First-principles data

Formula & Space group & Case & Theory & Remark & Result & lab value \\
\hline
Hg3Bi4Sb2 & C2/m & (110) surface & r2SCAN+rVV10 & - & work function 4.14 eV & - \\
Pb3Ga4O12 & P-1 & - & r2SCAN & - & bulk modulus 145 GPa & - \\
CuAlSeS & I212121, orthorhombic & - & HSE06 & - & computed least direct gap 2.63 eV & - \\
RbCr4O8 & I4/m & - & r2SCAN+U & - & volume 11.0 Å³/atom & RbCr4O8 (C2/m): volume = 11.02 Å³/atom (diffraction) \\
InAl3As4 & P-43m & - & r2SCAN & - & bulk modulus 71 GPa & - \\
Ba2NiUO6 & Fm-3m, cubic & - & r2SCAN & the magnetic order is undecided & largest atomic moment 1.62 μB; magnetisation 0.00 T; lead of parallel spins over the best other order 0.0 meV per magnetic atom & - \\
TeSe & P3121, trigonal & - & r2SCAN+rVV10 & - & density 5.66 g/cm³; energy above competing phases 0 meV/atom; cohesive energy 2.62 eV/atom & - \\
Fe4Al3 & I4/mmm & - & r2SCAN & - & shear modulus 74 GPa; Young's modulus 190 GPa & - \\
SrCeH5 & Cc, monoclinic & - & r2SCAN & - & computed band gap 0.10 eV & - \\
Ba10Gd4YCu15O35 & Pmmm, orthorhombic & - & r2SCAN & - & net magnetic moment 0.00 μB/atom & - \\
CdCr2S4 thiospinel & - & - & r2SCAN & - & largest atomic moment 2.81 μB; magnetisation 0.51 T; lead of parallel spins over the best other order 13 meV per magnetic atom & ordered moment = 3 μB (normal cubic spinel, single crystal, for Cr, 2 K, SQUID magnetometry), saturation moment per atom = 0.793 μB (spinel, single crystal, 4.2 K, vapor transport grown) \\
Fe4Al3Si & P4/mmm, tetragonal & - & r2SCAN & - & bulk modulus 166 GPa & - \\
InF3 & R-3c & (11-23) surface & r2SCAN & - & surface energy 0.65 J/m2 & - \\
K2Ag2SnSe4 & P2/c, monoclinic & - & r2SCAN+rVV10 & - & net magnetic moment 0.00 μB/atom & - \\
NaLiV2O6(100) slab & C2/c, monoclinic & - & r2SCAN & - & surface energy 0.52 J/m2 & - \\
Co3Ga3Ge & R-3m, rhombohedral & - & r2SCAN & - & net magnetic moment 0.24 μB/atom & - \\
Co3Ga2 & P4/mmm & - & the RPA on formation and cohesion (on r2SCAN's orbitals) & from ferromagnetic hcp Co & formation energy by the RPA -0.164 eV per atom & - \\
Ti2V3C4 & C2/m & (101) surface & r2SCAN & - & work function 4.07 eV & - \\
BiScO4 & Cmmm & - & r2SCAN & - & density 6.83 g/cm³; energy above competing phases 22 meV/atom; cohesive energy 5.08 eV/atom & - \\
Ba2MgMoO6 & Fm-3m, cubic & - & r2SCAN & - & volume 13.3 Å³/atom & - \\
CuMnCl3 & R-3, rhombohedral & - & derived from the RPA on the spins' coupling (on r2SCAN+U's orbitals) & too small to rank the orders & lead of the best antiparallel order over parallel spins by the RPA 0.2 meV per magnetic atom & - \\
D022-TiGa3(112) slab & I4/mmm, tetragonal & - & r2SCAN & - & work function 4.14 eV & - \\
Ag2NiF4 & Pbam, orthorhombic & - & r2SCAN & - & largest atomic moment 1.70 μB; magnetisation 0.00 T; lead of parallel spins over the best other order -1 meV per magnetic atom & - \\
Cs2Ba2O3 & P21/c & - & diffusion Monte Carlo on cohesion (with LDA's fixed nodes, against r2SCAN) & - & correction by diffusion Monte Carlo to the cohesive energy -0.17 eV per atom & - \\